crystal; space group; functional; result; experiment
NiPt; Amm2; r2SCAN meta-GGA; "lattice constant a 4.326 Å; lattice constant b 7.956 Å; lattice constant c 4.639 Å; density 15.84 g/cm³; mean distance to the nearest neighbour 2.582 Å; shortest distance from Pt to its first shell of neighbours 2.557 Å"; -
molybdenum arsenide Mo₂As₃; No. 12; r2SCAN meta-GGA; "lattice constant a 13.39 Å; lattice constant b 3.278 Å; lattice constant c 9.658 Å; density 7.940 g/cm³; mean distance to the nearest neighbour 2.508 Å; β of the conventional cell 124.7 °"; b = 3.235, c = 9.643 Å (quoted from ICSD 43184, on the paper's own axes)